- Cu1 In1 Sc1 (P63/mmc): PBEsol volume 18.2 Å³ per atom
- Al1 C1 Nb1 Ti1 (P-6m2): SCAN+rVV10 volume 14.0 Å³ per atom
- Ga1 Rh1 Zn2 (P4/mmm): PBEsol volume 13.6 Å³ per atom
- Ir1 Ru2 Sc3 (P4/mmm): SevenNet-0 (machine-learned potential) volume 16.7 Å³ per atom
- Au1 Ga1 Ti1 (F-43m), biaxially strained by -1.2% in the (001) plane: r²SCAN volume 18.3 Å³ per atom
- weberite-type La3TaO7, under uniaxial strain of -3% in the [010] direction: r²SCAN+SOC volume 14.7 Å³ per atom
- Ca1 Ga2 Pb1 Pd1 (I4mm): PBEsol volume 21.6 Å³ per atom
- Fe2As2O7 (C2/m): r²SCAN (remark: doubtful: it relaxed to a cell whose proportions differ from the given one's by over 8%) volume 12.1 Å³ per atom
- Ge1 Li1 P1 (P3m1): r²SCAN-L volume 18.8 Å³ per atom
- cubic perovskite LaAlO3: r²SCAN+D3(BJ)-ATM volume 10.8 Å³ per atom; vs lab value: volume = 11.11 Å³/atom (diffraction)
- Ge1 Si5 (I-4m2), at a pressure of 3 GPa: Tersoff (force field) volume 19.8 Å³ per atom
- MoSi2-type Au2Al (I4/mmm): LDA volume 15.9 Å³ per atom
- Al2NP (P3m1): vdW-DF3-opt1 volume 15.2 Å³ per atom
- MoNi2 (Fd-3m): LDA volume 11.5 Å³ per atom
- Hf4 In1 Nb4 Sn1 (Cmmm): PET-OMat-S (machine-learned potential) volume 20.5 Å³ per atom
- In4LiI5 (R-3m): PET-OMat-S (machine-learned potential) volume 40.0 Å³ per atom